According to DFT-PBE, KTO (Pm-3m) (-1.6% (001) biaxial strain) has a calculated E_g (direct) of 2.863 eV. Experiment gives unstrained KTaO3 (Pm-3m) a smallest direct gap of 4.35 eV (single crystal, spectroscopic ellipsometry).
According to rSCAN, ordered Hf0.5Zr0.5N (P4mm) (+2% (001) biaxial strain) (remark: doubtful) has a near-Fermi-level density of states (DOS, window half-width ≈ 0.4 eV) of 0.308 states/eV per atom.
At the DFT-PBE level, TaVC2 (P4/mmm) shows a V/N of 10 A^3/atom.
According to DFT-r2SCAN, YLuTa2O8 (P2) (-1.2% biaxial strain in the (010) plane) has a lattice parameter along the a axis of 5.033 Å, a cell length b of 5.512 Å, a lattice parameter c of 5.218 Å, a theoretical density of 8.699 g/cc, an average nearest-neighbor distance of 1.967 Å and a minimum distance from Ta to its nearest neighbors of 1.869 Å.
According to DFT-PBE, TiWN2 (R-3m) (external pressure of 6 GPa) has a V/N of 10 A^3/atom.
According to PET-OMat-S (machine-learned potential), Ni3GeSi (Cmcm) (+1.5% shear strain between [001] and [100]) has an E(ε) − E(0) of 0.935 meV atom⁻¹ and a σ_shear of 1.516 GPa.
At the HSE06@PBE level, Li2HfWO6 (P4/m) shows a calculated bandgap energy of 3.9 eV.
According to MACE-MPA-0 (machine-learned potential), CaCu5-type ThNi5 (+1.5% (0001) biaxial strain) has a V/N of 14 A^3/atom. As measured, unstrained ThNi5 (P6/mmm) has a volume of 13.96 Å³/atom (diffraction).
According to DFT-PBE, pyrochlore Y2Ge2O7 (Fd-3m) has a theoretical density of 5.747 g/cc, an average nearest-neighbor distance of 2.000 Å, a lattice parameter along the a axis of 10.02 Å and a ⟨d⟩ from the Y site to its 2 NNs of 2.169 Å.
According to DFT-PBEsol, PdWS4 (Imma) has a heat of formation of -0.3 eV per atom.
According to PW91, Hf3CN2 (P-3m1) (in the Ti3CN2 lattice) has a near-Fermi-level density of states (DOS, window half-width ≈ 0.4 eV) of 0.206 states/eV per atom.
According to DFT-PBEsol, a two-dimensional crystal of bismuth(III) telluride has an in-plane ⟨Y_2D⟩ of 25.79 N/m.
At the DFT-PBE level, ordered Hf0.75Zr0.25O2 (P-42m) (-2.25% (001) biaxial strain, out-of-plane dimension fixed) shows a calculated bandgap energy of 4.6 eV.
At the DFT (LDA) level, CsHgSbSe3 (Cmc21) (-1% (100) biaxial strain) shows a CBM effective mass of 0.19 m_e.
At the DFT-PBE level, BaPbSn2O6 (P4/mmm) (+0.8% (001) biaxial strain) shows a strain component in the direction normal to (001) of -0.502 %.
According to SCAN, nickel orthotellurate (R3) (-2% (0001) biaxial strain) has a calculated bandgap energy of 1.6 eV. Experimentally, unstrained Ni3TeO6 (R3) has a band gap of 2.6 eV (single crystal, optical transmittance).